Calculated properties

Within GGA-PBE, Bi (space group P4/nmm) (P = 3 GPa) is found to have a volume change of -6.623 %.
Within HSE06@PBE, BiOF (space group R-3m) is found to have a calculated smallest direct gap of 4.411 eV. As measured, BiOF (P4/nmm) has a band gap of 3.4 eV.
A nanosheet of Ge2SeTe (uniaxially strained in-plane by -2%, normal to a shortest lattice vector) was studied in PBE0@PBE, where its E_vac − E_CBM equals 3.16 eV.
SnCr2O4 (space group Ama2) was studied in PBE+U, where its E_f equals -1.75 eV per atom.
Within GGA-PBE, MgPbTi2O6 (space group I4mm) is found to have an E_f of -2.56 eV per atom.
HfMoN2 (space group P-6m2) was studied in r²SCAN, where its electronic density of states near the Fermi level (within about 0.2 eV) equals 0.563 states/eV per atom and its mean carrier speed at the Fermi energy equals 2.833 10⁵ m/s.
Ag3Bi2SbS6 (space group P-3m1) (at 3 GPa) was studied in GGA-PBE, where its mean atomic volume equals 21.2 Å³/atom.
Within PET-MAD-S 1.6 (machine-learned potential), Cd3AsP (space group Cmme) is found to have a min. optical phonon freq. at Γ (imag. as negative) of -59.48 cm-1.
Within GGA-PBEsol, InAlP2 (space group P-4m2) is found to have a mean atomic volume of 22.8 Å³/atom.
Within LDA, NaICl2 (space group R-3m) (remark: doubtful: the cell is unstable against strain in DFT) is found to have a C11 of 17.59 GPa, a C12 of 31.00 GPa, a C13 of 7.57 GPa, a C33 of 30.34 GPa and a C44 of 10.38 GPa.
HfZrSi2O8 (space group I-4) (+1% uniaxial strain along [001]) was studied in PET-MAD-S 1.6 (machine-learned potential), where its total energy per atom referenced to zero strain equals 0.835 meV atom⁻¹ and its tension-positive uniaxial stress equals 2.664 GPa.
CdHgSeTe (space group P3m1) (-1.5% axial strain in the [0001] direction) was studied in GGA-PBEsol, where its average transverse strain equals 0.456 %.
LaAsP2 (space group C2/m) (under biaxial strain of +3% in the (010) plane) was studied in GGA-PBEsol, where its mean atomic volume equals 21.3 Å³/atom.
Within PBE+D3, Al4P2AsSb (space group Cm) (-3% axial strain in the [010] direction) is found to have an average electron effective mass of 0.34 mₑ.
HgZnSnS4 (space group I-4) (-4.5% uniaxial strain along [110], other dimensions held) was studied in GGA-PBEsol, where its total energy per atom referenced to zero strain equals 9.619 meV atom⁻¹ and its tension-positive uniaxial stress equals -2.868 GPa.
ScGaN2 (space group P4/mmm) (+4.5% biaxial strain in the (001) plane) was studied in GGA-PBE, where its total energy per atom referenced to zero strain equals 38.56 meV atom⁻¹ and its average in-plane stress (σ_xx + σ_yy)/2 (tensile > 0) equals 11.44 GPa.
ThPd2Ge2 (space group I4/mmm) was studied in r²SCAN+SOC (remark: doubtful: it includes the strain energy of another functional's geometry), where its E_f equals -0.84 eV per atom.
Within r²SCAN, LiIr (space group P-6m2) is found to have a mean atomic volume of 13.3 Å³/atom. Experimentally, it has a volume of 13.36 Å³/atom (diffraction).
Within PBE+D3(BJ)-ATM, KSrCO3F (space group P-6m2) (+4.5% [0001] uniaxial strain, lateral dimensions fixed) is found to have a total energy per atom referenced to zero strain of 8.759 meV atom⁻¹ and a tension-positive uniaxial stress of 3.516 GPa.
HfZr4S10 (space group I4/m) was studied in SevenNet-0 (machine-learned potential) (remark: without LO-TO splitting), where its ω_max(Γ) equals 313 cm-1.
PbSiGe2 (space group P-4m2) was studied in PET-OMat-S (machine-learned potential), where its E_f equals 0.22 eV per atom.
hcp Al (space group P63/mmc) was studied in GGA-PBEsol, where its electronic density of states near the Fermi level (within about 0.2 eV) equals 0.418 states/eV per atom, its mean carrier speed at the Fermi energy equals 14.72 10⁵ m/s, its shear modulus (VRH average) equals 24.51 GPa, its Young's modulus (Voigt–Reuss–Hill average) equals 66.74 GPa, its C11 equals 132.3 GPa and its C12 equals 65.40 GPa. As measured, Al (Fm-3m) has a Young's modulus of 70 GPa (bulk). As measured, Al (fcc, Fm-3m) has a shear modulus of 26 GPa.
Sn2GeSi (space group P3m1) was studied in PET-MAD-S 1.6 (machine-learned potential), where its E_f equals 0.10 eV per atom.
Within r²SCAN, MgScSe2I (space group I-4m2) (P = 6 GPa) (remark: doubtful) is found to have a lattice parameter c of 15.90 Å.